## triclinic MoO3·H2O
HSE06 results
calculated minimum direct energy gap: 4.74 eV

## CuCoZr2 (Fm-3m, #225)
r²SCAN results
width of the energy window where the principal components of Re ε differ in sign: 0.00 eV
chroma C*: 5
L*: 73
CIELAB a*: 3
CIELAB yellow-blue coordinate b*: 4
lowest principal plasma energy: 4.64 eV

## SbSeI (Pmn2_1, #31)
r2SCAN+rVV10 results
volume: 34.1 Å³/atom
experiment: SbSeI (Pnma): volume = 31.15 Å³/atom (diffraction)

## Bi2O2ICl (P4mm)
r2SCAN+D4 results
mass density: 7.76 g cm⁻³
energy relative to the most stable decomposition products: 12 meV/atom